Formula; Symmetry; System; Theory; Remark; Result; experimental value
WMo2; No. 69; +1.5% (001) biaxial strain; DFT (LDA); -; "DOS within ~0.2 eV of EF 0.570 states/eV per atom; mean Fermi velocity ⟨vF⟩ 7.334 10⁵ m/s"; -
WVSi4; No. 141; -; MACE-MPA-0 (machine-learned potential); without LO-TO splitting; top zone-centre optical mode 385 cm^-1; -
Sb2Se3 (antimony selenide); -; sheet; HSE03; -; calculated energy band gap 1.1 eV; -
ordered Ge0.25Si0.75O2; No. 71; under 8 GPa pressure; rigid-ion Morse (force field); -; lowest ω_opt(Γ) (< 0 if imaginary) 241.3 cm^-1; -
AgCu5AlSn; R3m; -; PW91; -; DOS within ~0.2 eV of EF 0.251 states/eV per atom; -
Na4PtO4; No. 87; -; SevenNet-0 (machine-learned potential); -; "Hill-averaged shear modulus GH 10.47 GPa; Hill-averaged Young's modulus 27.43 GPa; elastic tensor component C11 27.90 GPa; elastic tensor component C12 12.02 GPa; elastic tensor component C13 32.55 GPa; elastic tensor component C33 82.42 GPa"; -
rock-salt LiCl; Fm-3m; +1% biaxial strain in the (001) plane; DFT (r2SCAN); -; calculated energy band gap 7.2 eV; unstrained LiCl (Fm-3m): band gap = 9.4 eV
WMoS4; P-6m2; +1.5% biaxial strain in the (0001) plane; optB88-vdW; -; lowest ω_opt(Γ) (< 0 if imaginary) 20.62 cm^-1; -
Bi8Te9; No. 166; -2% (0001) biaxial strain; PET-OMAD-S+D3(BJ) (machine-learned potential); -; "E_strained − E_unstrained 3.303 meV/atom; direction-averaged in-plane stress σip (positive for tension) -0.915 GPa"; -
Al3AsBi2; No. 156; -; DFT (r2SCAN); -; volume per atom 29 Å^3/atom; -
BaPbSn2O6; No. 25; -; DFT (PBEsol); -; volume per atom 14 Å^3/atom; -
ThNi2Ge2; No. 129; -; SevenNet-0 (machine-learned potential); -; ΔHf -0.7 eV/atom; -
B1 indium nitride; -; initial space group Cmcm; GFN1-xTB (tight binding); -; volume per atom 14 Å^3/atom; InN (P63mc): volume = 15.39 Å³/atom (diffraction)
SnSi4C3Ge2; No. 160; under 8 GPa pressure; PET-OMat-S (machine-learned potential); -; volume per atom 15 Å^3/atom; -
PbCdS2; No. 8; -; vdW-DF-cx; -; ΔHf -0.6 eV/atom; -
In4GaPSb4; No. 8; biaxially strained by +2% in the (010) plane, cell otherwise fixed; DFT (PBE); -; "E_strained − E_unstrained 7.050 meV/atom; direction-averaged in-plane stress σip (positive for tension) 1.857 GPa"; -
GeS (germanium monosulfide); -; sheet; HSE06@PBE; -; calculated direct gap Eg,dir 2.602 eV; -
SbBN2; No. 156; under 4 GPa pressure; DFT (PBEsol); -; volume per atom 10 Å^3/atom; -
AgCuCl2; No. 156; +2.4% (0001) biaxial strain; DFT (PBE); -; strain component in the direction normal to (0001) -2.291 %; -
GaAlN2; Pmc21; -; DFT (PBEsol); -; static dielectric constant 9; -
ScGaO3; No. 155; -; DFT (PBE); -; "Hill-averaged shear modulus GH 77.34 GPa; Hill-averaged Young's modulus 203.3 GPa; elastic tensor component C11 313.7 GPa; elastic tensor component C12 146.8 GPa; elastic tensor component C13 116.0 GPa"; -
2H-WS2; P63/mmc; -; rVV10; -; bulk modulus B 61 GPa; bulk modulus = 61 GPa
LiAgClBr; No. 123; +1.2% (100) biaxial strain; DFT (PBEsol); -; "E_strained − E_unstrained 1.002 meV/atom; direction-averaged in-plane stress σip (positive for tension) 0.706 GPa"; -
Ba2TiTaO6; No. 123; -; revPBE; doubtful: it includes the strain energy of another functional's geometry; ΔHf -2.9 eV/atom; -
PbSi5N8; No. 166; -; HSE06@PBE; -; calculated energy band gap 2.2 eV; -
ordered Ta0.25Nb0.75P; No. 44; -; DFT (LDA); doubtful: it includes the strain energy of another functional's geometry; ΔHf -1.1 eV/atom; -
half-Heusler MgNiBi; -; under 3 GPa pressure; DFT (LDA); without LO-TO splitting; top zone-centre optical mode 248 cm^-1; -
CdHg2ZnS4; Amm2; -; PBE0; -; calculated energy band gap 2.1 eV; -
In4TeSeS2; No. 156; +1.5% (0001) biaxial strain; PBE+D3(BJ); -; volume per atom 30 Å^3/atom; -
ordered Hf0.5Zr0.5O2; No. 115; +1% axial strain in the [110] direction; DFT (PBEsol); -; "E_strained − E_unstrained 1.401 meV/atom; uniaxial stress σ (positive in tension) 4.413 GPa"; -
ordered Sn0.625Ge0.375; No. 215; -; MACE-MPA-0 (machine-learned potential); -; volume per atom 30 Å^3/atom; -
IrAl; Pm-3m; on the lattice of CoAl; DFT (r2SCAN); -; calculated energy band gap 0.0 eV; -